First-principles data

| Crystal | Symmetry | System | Method | Result | observed |
|---|---|---|---|---|---|
| WAlInO6 | P-31c | biaxially strained by +1.2% in the (11-20) plane | HSE | theoretical lowest direct bandgap 4.197 eV | - |
| ZnMg4SeTe4 | R3m | - | HSE | theoretical lowest direct bandgap 2.446 eV | - |
| XeF2 | I4/mmm | at 2 GPa | HSE06+D3 | theoretical lowest direct bandgap 4.395 eV | - |
| Pb2HgS2Cl2 | C2/m | - | HSE | theoretical lowest direct bandgap 3.274 eV | - |
| Ga2SSe2 | C2/m | at the lattice parameters of Sc2SSe2 | HSE | theoretical lowest direct bandgap 1.293 eV | - |
| ZrTiO4 | C2/m | - | GGA-PBEsol | theoretical lowest direct bandgap 2.990 eV | ZrTiO4 (alloy, Pbcn): band gap 3.65 eV (diffuse reflectance at room temperature) |
| Al5In3Sb7As | R3m | at the lattice parameters of Ga3Al5Sb7As | GW (G0W0@r2SCAN) | theoretical lowest direct bandgap 0.555 eV | - |
| ZnSnN2 | P21/c | - | r2SCAN+D3(BJ) | theoretical lowest direct bandgap 0.503 eV | - |
| Cs2SI2Br4 | I4/mmm | - | DD-r2SCANH | theoretical lowest direct bandgap 2.824 eV | - |
| Al4NPAs2 | P3m1 | - | HSE | theoretical lowest direct bandgap 0.530 eV | - |
| Bi2PbTe2Se2 | P2/m | ε = +3% along [100], all other strain components zero | HSE | theoretical lowest direct bandgap 0.904 eV | - |
| C9H5N | P-1 | (001) biaxial strain, ε_∥ = +1.5%, ε_⊥ = 0 | HSE06+D3(BJ) | theoretical lowest direct bandgap 3.932 eV; m_h* (harmonic average over directions) 2.837 m₀ | - |
| Al4CO4 | Cmc21 | (001) biaxial strain, ε_∥ = +2%, ε_⊥ = 0 | M06-HF | theoretical lowest direct bandgap 10.12 eV | - |
| SnMg3Se2Te2 | R3m | biaxially strained by +2.4% in the (11-20) plane | HSE | theoretical lowest direct bandgap 1.756 eV | - |
| Rb3K3H4F2 | C2 | - | HSE12s | theoretical lowest direct bandgap 4.764 eV; m_h* (harmonic average over directions) 1.508 m₀ | - |
| SrIn2SnO6 | R-3 | - | HSE | theoretical lowest direct bandgap 3.918 eV | - |